Compound; Space group; Case; Method; Remark; Result; lab value
rock-salt GaN; Fm-3m; -1.5% biaxial strain in the (110) plane; LDA; -; computed E_g^dir 3.319 eV; unstrained GaN (P63mc): band gap = 3.3 eV (298 K)
cesium silver gold telluride (Cs2AgAuTe2); P-6m2; -; vdW-DF3-opt1; -; lowest q = 0 optical phonon frequency ν_opt (minus sign if imaginary) 33.29 cm-1; -
calcium oxide (CaO4); P2/m; -; LDA; -; volume per atom 11.6 Å³ per atom; -
La-Pd-Ni-Bi compound La2PdNiBi2; P-6m2; -; PET-OMat-S (machine-learned potential); -; lowest q = 0 optical phonon frequency ν_opt (minus sign if imaginary) -49.43 cm-1; -
magnesium tin bromide (MgSnBr6); P312; -; WC; -; directionally averaged hole effective mass (harmonic mean) 0.486 mₑ; -
Sc-Au-Al-Zn compound Sc3Au2Al2Zn2; Cm; -; vdW-DF3-opt2; -; formation enthalpy -0.62 eV atom⁻¹; -
lanthanum yttrium copper oxide (La2YCu3O6); C2/m; biaxially strained by +3% in the (001) plane, cell otherwise fixed; PBEsol; doubtful; directionally averaged hole effective mass (harmonic mean) 1.945 mₑ; -
strontium manganese tantalum oxide (Sr2MnTaO6); Fm-3m; -; r2SCAN+SOC; -; "DOS within ~0.2 eV of E_F 0.164 states/eV per atom; largest single-site spin moment (m_max) 3.716 μB; maximum magnitude of the site-projected orbital moment 0.014 μB"; -
hafnium nickel silicide (HfNi2Si2); I4/mmm; uniaxial [110] strain of +0.5%; r2SCAN; -; average transverse strain -0.149 %; -
Co-Nb compound CoNb; Pm-3m; constrained to the CoV lattice; r2SCAN; -; "DOS within ~0.2 eV of E_F 0.427 states/eV per atom; average electron speed at the Fermi level 6.290 10⁵ m/s; DOS spin polarization near E_F 32.12 %; largest single-site spin moment (m_max) 1.495 μB"; -
HfO2; Pca21; -0.75% uniaxial strain along [001]; r2SCAN; -; "directionally averaged hole effective mass (harmonic mean) 1.949 mₑ; ΔE vs. the undeformed cell 0.693 meV/atom; uniaxial stress (tension positive) -2.659 GPa"; -
lutetium fluoride (LuF3); Pm-3m; uniaxial [001] strain of +1.2%; PBEsol; -; static dielectric constant ε_0 6.4; unstrained LuF3 (Pnma): static permittivity = 16.11 (along c, 295 K, polarized infrared reflectance)